First-principles data

SnPbGe2 in Pmc21, #26, +1.6% (001) biaxial strain, out-of-plane dimension fixed; PET-OMAD-S (machine-learned potential) (remark: without LO-TO splitting); top optical phonon: 204 cm-1
AlSCl in P3m1, #156, under uniaxial strain of +1.5% in the [1-100] direction; HSE06+D3; lowest optical phonon at the zone centre (negative if imaginary): 79.87 cm⁻¹
ZnCdSn2P2As2 in C2; PET-MAD-S 1.6+D3(BJ) (machine-learned potential); bulk modulus: 62 GPa
ordered Mg0.5Cd0.5GeAs2 in I-4, #82, at 2 gigapascals; PET-OMat-S (machine-learned potential); lowest optical phonon at the zone centre (negative if imaginary): 47.55 cm⁻¹
Ni2CuAg5 in P2/m, #10; DFT (r2SCAN); energy of formation: 0.22 eV/atom
Ag2ZrCl6 in R-3, #148, ε_biax = +1% in the (0001) plane; rVV10; volume: 25.0 Å³/atom
ZnAlBiTe in R3m, #160; DFT (PBEsol); lowest optical phonon at the zone centre (negative if imaginary): 35.43 cm⁻¹; mean lattice thermal conductivity at 300 K: 12.33 W/(m K); lattice thermal conductivity across the c axis at 300 K: 12.13 W/(m K); lattice thermal conductivity along the c axis at 300 K: 12.74 W/(m K); mean lattice thermal conductivity at 300 K with a single isotope of each element: 12.51 W/(m K)
K2PtTe2 in Cmc21, #36; SevenNet-0 (machine-learned potential); energy of formation: -0.83 eV/atom
CaSnSe2 in P4/mmm; rVV10; volume: 27.6 Å³/atom
CsRbPdF4 in Pmmm, #47; hybrid DFT (HSE06); lattice constant a: 3.880 Å; lattice constant b: 6.344 Å; lattice constant c: 6.720 Å; density: 4.024 g/cm³; mean distance to the nearest neighbour: 2.270 Å
Co2GaGe in Fm-3m, #225, ε_biax = +4.5% in the (001) plane; HSEsol; net moment: 0.46 μB/atom
CuAlS2 in R-3m; LDA+U; volume: 17.8 Å³/atom; vs expt.: CuAlS2 (I-42d): volume = 18.57 Å³/atom (diffraction)